Computed values

| Compound | Symmetry | Case | Functional | Remark | Result | experiment |
|---|---|---|---|---|---|---|
| tetragonal Ba₂InNbO₆ (barium indium niobate) | P4/mmm, tetragonal | - | r2SCAN | doubtful | mh* (harmonic average over directions) 0.635 m0 | - |
| CaLaPd4Ge4 | C2/m | +3% uniaxial strain along [010] | PBEsol | - | density of states within about 0.2 eV of the Fermi energy 0.521 states/eV per atom; E(ε) − E(0) 5.733 meV atom⁻¹; σ_uniaxial (tensile > 0) 3.490 GPa | - |
| trigonal MgGeN₂ (magnesium germanium nitride) | P3m1, trigonal | biaxially strained by -2.25% in the (0001) plane, cell otherwise fixed | PBE0 | - | calculated energy band gap 2.38 eV | MgGeN2 (Pna21): band gap = 4.28 eV (film, optical transmittance) |
| In | Im-3m | - | LDA | - | density of states within about 0.2 eV of the Fermi energy 0.449 states/eV per atom; average band velocity magnitude at EF 15.18 10⁵ m/s | - |
| orthorhombic GdLa₃Cu₅As₈ | Amm2, orthorhombic | - | PBE+U | - | highest spin moment of any atom 6.900 μ_B | - |
| orthorhombic Pb₂HfTiO₆ | Pmm2, orthorhombic | under uniaxial strain of +0.75% in the [010] direction | MACE-MPA-0 (machine-learned potential) | - | E(ε) − E(0) 0.413 meV atom⁻¹; σ_uniaxial (tensile > 0) 1.269 GPa | - |
| 2H-aluminium phosphide | - | - | GFN1-xTB (tight binding) | - | bulk modulus 69 GPa | AlP (F-43m): bulk modulus = 95 GPa |
| rock-salt SrS | Fm-3m | at 3 GPa | r2SCAN | - | volume per atom 26.3 Å3/atom | SrS (Fm-3m) at ambient pressure: volume = 27.14 Å³/atom (diffraction) |